crystal	symmetry	system	theory	remark	result	measured
Hf6ZnSn2 (10-10) surface	No. 189	13.2 Å slab	DFT-r2SCAN	-	mean nearest-neighbour distance 2.827 Å; vertical distance between the film's topmost and bottommost nuclei 11.42 Å; shortest nearest-neighbor distance 2.653 Å	-
Ta4GaGeC2 (11-20) surface	No. 187	7.9 Å slab	DFT-r2SCAN	-	DOS within ~0.2 eV of EF 0.458 states/eV per atom	-
La2Pd6Al (0001) surface	No. 166	11.6 Å slab	DFT-r2SCAN	-	calculated bandgap energy 0.00 eV	-
orthorhombic calcium zirconium oxide	No. 62	-	OFR2	-	calculated max. energy gap near EF 4.117 eV; calculated ε(lowest unoccupied) − ε(highest occupied) 4.117 eV	-
In3Ga5Se6S2	No. 156	neutral S-on-In antisite (site 1 of 3), pure-element reservoirs, 48-atom supercell	r²SCAN+D3(BJ)	-	E_f 2.55 eV	-
CoNi2Se4 (001) surface	No. 12	5.3 Å slab	DFT-HSE06	-	electron work function 5.47 eV	-
KNaLaNbO5 (100) surface	No. 129	5.8 Å slab	MS0	-	valence band maximum below the vacuum level 5.18 eV	-
YTaGe (100) surface	No. 129	6.0 Å slab	HSEsol+SOC	doubtful: it includes the strain energy of another functional's geometry	surface energy 2.12 J m⁻²	-
MoSSe	No. 58	-	PET-OMat-S+D3(BJ) (machine-learned potential)	-	formation energy from the elements -0.85 eV per atom	-
MnRh6Al5	Cmmm	(010) surface, 18.9 Å film	DFT (LDA)	-	electron work function 4.98 eV	-
Ru2GeSn	P4/mmm	neutral Ru-on-Sn antisite, 32-atom cell	DFT-HSE06	-	DOS within ~0.4 eV of EF 0.272 states/eV per atom	-
W	Pm-3n	Ir substituting for W (12-fold site), 1 in 32	DFT-PBEsol	-	DOS within ~0.4 eV of EF 0.498 states/eV per atom	-
InAl4N5	I-4	(100) surface, 10.6 Å film	DFT-r2SCAN	-	surface energy 3.61 J m⁻²	-
La4RhO7	C2/m	neutral O vacancy (site 3 of 4), 36-atom cell, from the pure elements	DFT-HSE06	doubtful: it includes the strain energy of another functional's geometry	E_f 1.88 eV	-
Y3PdAg2	No. 123	-	vdW-DF3-opt2	-	calculated bandgap energy 0.00 eV	-
Ti2Ag	No. 139	-	DFT-HSE06	doubtful: it includes the strain energy of another functional's geometry	formation energy from the elements -0.05 eV per atom	formation enthalpy -6.901 kJ/mol, or -0.02384 eV/atom (powder, direct synthesis calorimetry)
FePd2Zn	-	(110)-oriented film, approx. thickness 8 Å, In instead of the outermost Zn	TM	-	maximum local spin moment 3.130 μB	-
MgCu2Se2	R-3m	(11-20) surface, 7.8 Å film	HSEsol	-	valence band maximum below the vacuum level 5.62 eV	-
Ti3Co2Cu	P-3m1	-	DFT-PBEsol	-	total magnetic moment per atom 0.14 μ_B/atom	-
W8NiIr11Co12	Cmm2	-	DFT-r2SCAN	-	lattice parameter along the a axis 8.546 Å; unit cell dimension b 10.72 Å; c-axis lattice parameter 9.150 Å	-
ZrTiNb2N4	No. 156	neutral vacant Ti site, pure-element reservoirs, 32-atom supercell	r²SCAN+SOC	doubtful: it includes the strain energy of another functional's geometry	E_f 3.91 eV	-
Ba2AgZn3In4	No. 21	Al on the In site (site 2 of 3), on 1 of 12 sublattice sites	DFT-PBEsol	-	DOS within ~0.4 eV of EF 0.535 states/eV per atom	-
epsilon-titanium(II) oxide	-	Fe on the Ti site (6-fold site), on 1 of 18 sublattice sites	HISS	doubtful: the cells may be in different spin or electronic states, so their differences needn't come from the stated change	DOS within ~0.4 eV of EF 0.132 states/eV per atom; electron spin polarization in an energy window around EF -6.66 %; total spin magnetic moment of the cell 4.989 μB	-
Si6CGe5	Pm	neutral Si vacancy (site 2 of 6), 24-atom cell	GFN1-xTB (tight binding)	-	DOS within ~0.4 eV of EF 0.366 states/eV per atom	-
La2Pt3AgSn4	No. 115	Bi on the Sn site (site 2 of 3), on 1 of 16 sublattice sites	DFT-HSE06	-	DOS within ~0.4 eV of EF 0.366 states/eV per atom	-
SrPd2GaSn (100) surface	No. 129	9.2 Å slab	DFT-PBEsol	-	electron work function 3.71 eV	-
Pd3V2S8	No. 164	two-dimensional structure, 2L	r²SCAN+D3(BJ)-ATM	-	calculated minimum vertical band gap 1.579 eV	-
ordered Sn0.25Si0.25Ge0.5	No. 26	Al on the Sn site (site 2 of 2), on 1 of 8 sublattice sites	DFT-r2SCAN	-	calculated ε(lowest unoccupied) − ε(highest occupied) 0.000 eV	-
Sr2CdSb2 (100) surface	No. 36	9.5 Å slab	TASK	-	calculated bandgap energy 1.76 eV	-
iron germanium telluride	No. 194	two-dimensional structure, 2L	r²SCAN+D3(BJ)	-	DOS within ~0.2 eV of EF 0.424 states/eV per atom; electron spin polarization in an energy window around EF 24.52 %; maximum local spin moment 2.828 μB	-
ordered ZnS0.75Te0.25	No. 38	P on the Te site, on 1 of 4 sublattice sites	vdW-DF2	doubtful: it includes the strain energy of another functional's geometry	substitution energy 0.48 eV	-
Zn2SSe	Cm	neutral Zn vacancy (site 2 of 6), 24-atom cell, from the pure elements	DFT-PBEsol	-	E_f 3.07 eV	-